DFT results

Crystal	Space group	Case	Method	Remark	Result	observed
SmMnP	Cmcm	-	GGA-PBE	-	cell parameter a 4.050 Å; b 7.016 Å; lattice constant c 16.25 Å	-
Si5C3	P-43m	-	PET-MAD-S 1.6 (machine-learned potential)	-	lowest q = 0 optical phonon frequency ν_opt (minus sign if imaginary) 277.4 cm-1	-
Cs4BiTaF12	P-3m1	-	SevenNet-0+D3(BJ) (machine-learned potential)	-	lowest q = 0 optical phonon frequency ν_opt (minus sign if imaginary) -31.06 cm-1	-
cubic LaTiO3	-	biaxial ε∥ = -1.2%, (001) plane	GGA-PBEsol	-	V/N 11.8 Å^3/atom	unstrained LaTiO3 (Pm-3m): volume = 12.05 Å³/atom (diffraction)
GdN	Fm-3m	-	HSE	-	largest single-site spin moment (m_max) 6.879 Bohr magnetons	GdN (Fm-3m): ordered moment = 7 μB (film, 79.4 nm, for Gd, SQUID saturation magnetisation)
RuFe	Cm	biaxial ε∥ = +1%, (001) plane	WC	doubtful	electronic density of states near the Fermi level (within about 0.2 eV) 1.454 states/eV per atom	-
MnAgBr2	R3m	-	GGA-PBEsol	-	electronic density of states near the Fermi level (within about 0.2 eV) 0.494 states/eV per atom; ⟨vF⟩ 1.618 10⁵ m/s; spin polarisation in the vicinity of the Fermi level -80.08 %; largest single-site spin moment (m_max) 3.806 Bohr magnetons	-
BaZrO2	R3m	-	GGA-PBE	-	mass per unit volume 5.151 g/cm³; avg. NN distance rNN 2.183 Å; cell parameter a 3.745 Å; lattice constant c 20.75 Å; mean Zr-site bond distance (CN = 4) 2.114 Å	-
BaCl2	Fm-3m	on the lattice of SrCl2	GW (G0W0 from PBE)	-	calculated bandgap energy 8.00 eV	-
PbSnGeTe4	-	ultrathin sheet	r²SCAN	-	calculated bandgap energy 0.00 eV	-
AlN	Fm-3m	-	GGA-PBEsol	-	ΔE relative to the ZB phase 77.93 meV atom⁻¹	-
Al3Ni2	R-3m	+1% biaxial strain in the (11-20) plane	GGA-PBEsol	-	electronic density of states near the Fermi level (within about 0.2 eV) 0.626 states/eV per atom; E(ε) − E(0) 1.783 meV atom⁻¹; average in-plane stress (σxx + σyy)/2 (tensile > 0) 2.018 GPa	-
ordered RuGe0.75Si0.25	R3	(0001) biaxial strain, ε∥ = +2%, ε⊥ = 0	r²SCAN	-	avg. NN distance rNN 2.431 Å; minimum first-shell distance around Ru 2.398 Å; longest Ru bond length in the first coordination shell 3.035 Å	-
InGa3Tl2P6	P-4m2	-	GGA-PBEsol	-	ΔEf -0.13 eV/atom	-
HfNbSi2O8	P2	-	r²SCAN	-	calculated bandgap energy 0.00 eV	-
ordered K0.5Li0.5O4I	R-3m	P = 2.5 GPa	GGA-PBEsol	-	electron effective mass 0.45 m0	-